According to PBE0, anticotunnite lithium oxide (-1.2% equibiaxial strain in (001)) has a calculated electronic band gap of 8.39 eV. In the lab, unstrained Li2O (Fm-3m) shows a band gap of 8.0 eV (single crystal).
According to HSE12, Hf₂WTiSi₄ (#25) has a D(E) averaged from about 0.2 eV below to about 0.2 eV above EF of 0.347 states/eV per atom.
According to HSE06, BaCa₃BiTe₂Br (#71) has a volume per atom of 35.7 A^3/atom.
At the vdW-DF-C09 level, In₄Te₂SeS (#160) shows a volume per atom of 31.4 A^3/atom.
According to HISS, half-Heusler TiIrSb (#216) (pressure: 2 GPa) has a calculated electronic band gap of 2.05 eV. In the lab, TiIrSb (F-43m) at ambient pressure shows an optical gap of 2.4 eV (diffuse reflectance).
At the HSE06 level, TiNbCu₂Si₄ (#99) shows a calculated electronic band gap of 0.00 eV.
According to SCAN+rVV10, CaMg (#65) has a volume per atom of 31.0 A^3/atom.
At the r2SCAN level, Pb4SnS4Se (R-3m) (-2% biaxial strain in the (0001) plane) shows a volume per atom of 26.2 A^3/atom.
According to PBEsol, B₂AsSb (#160) (+1.6% equibiaxial strain in (0001)) has a volume per atom of 16.2 A^3/atom.
At the r2SCAN level, SrSnAs (#63) (remark: doubtful: it includes the strain energy of another functional's geometry) shows a formation energy per atom of -0.69 eV per atom.
At the PBEsol level, Hf₂Mo₂CN₂ (#44) shows a formation energy per atom of -0.84 eV per atom.
According to BEEF-vdW, MgZn₂S₂Te (#44) has a formation energy per atom of -0.86 eV per atom.